Within r²SCAN, VMoN$_2$ in Pnnm (same cell size and shape as NbMoN$_2$) is found to have a density of states within about 0.2 eV of the Fermi level of 0.564 states/eV per atom. CuGePS in R3m was studied in PBEsol+SOC, where its density of states within about 0.2 eV of the Fermi level equals 0.077 states/eV per atom. L12 Ti3Al in Pm-3m was studied in LDA, where its density of states within about 0.2 eV of the Fermi level equals 0.917 states/eV per atom. Within r²SCAN, W$_5$Nb$_3$ in P$\bar{4}$m2 (same cell size and shape as W$_5$Mo$_3$) (remark: doubtful) is found to have a density of states within about 0.2 eV of the Fermi level of 0.721 states/eV per atom. YCu$_4$Ga$_2$ in I4/mmm (same cell size and shape as YCu$_4$Al$_2$) was studied in HSE03, where its density of states within about 0.2 eV of the Fermi level equals 0.263 states/eV per atom. Within r²SCAN, face-centered tetragonal In is found to have a density of states within about 0.2 eV of the Fermi level of 0.408 states/eV per atom, a mean Fermi velocity of 16.48 10⁵ m/s, a Drude plasma energy (mean over directions) of 10.64 eV, a Drude plasma energy (in the basal plane) of 10.59 eV, a Drude plasma energy (along c) of 10.75 eV and a resistivity times mean free path, ρλ (mean over directions) of 7.367 10⁻¹⁶ Ω m². Experiment gives it a plasma energy of 10.9 eV (unrestricted Drude plus two-Lorentz fit). 1T-NbTe2 in P-3m1 (at 1 GPa) was studied in rVV10, where its density of states within about 0.2 eV of the Fermi level equals 0.713 states/eV per atom and its mean Fermi velocity equals 4.146 10⁵ m/s. Within LDA, CaLu$_2$S$_3$ in P$\bar{3}$m1 is found to have a density of states within about 0.2 eV of the Fermi level of 0.305 states/eV per atom.